Calculated properties

| compound | space group | system | functional | average volume per atom [Å³ per atom] | expt. |
|---|---|---|---|---|---|
| Li$_{2}$TeO$_{3}$ | Cc, monoclinic | +1% biaxial strain in the (100) plane | PET-OMat-S (machine-learned potential) | 13.1 | unstrained Li2TeO3 (C2/m): volume = 27.53 Å³/atom (diffraction) |
| ordered Zr$_{0.5}$Ti$_{0.5}$Ta$_{2}$Si$_{6}$ | P2, monoclinic | - | GGA-PBEsol | 14.5 | - |
| pyrite-type RhS$_{2}$ | - | - | GGA-PBEsol | 15.1 | volume = 14.40 Å³/atom (diffraction) |
| Mo4IrPt3 | Pmm2 | -0.75% biaxial strain in the (001) plane | PET-MAD-S 1.6 (machine-learned potential) | 14.9 | - |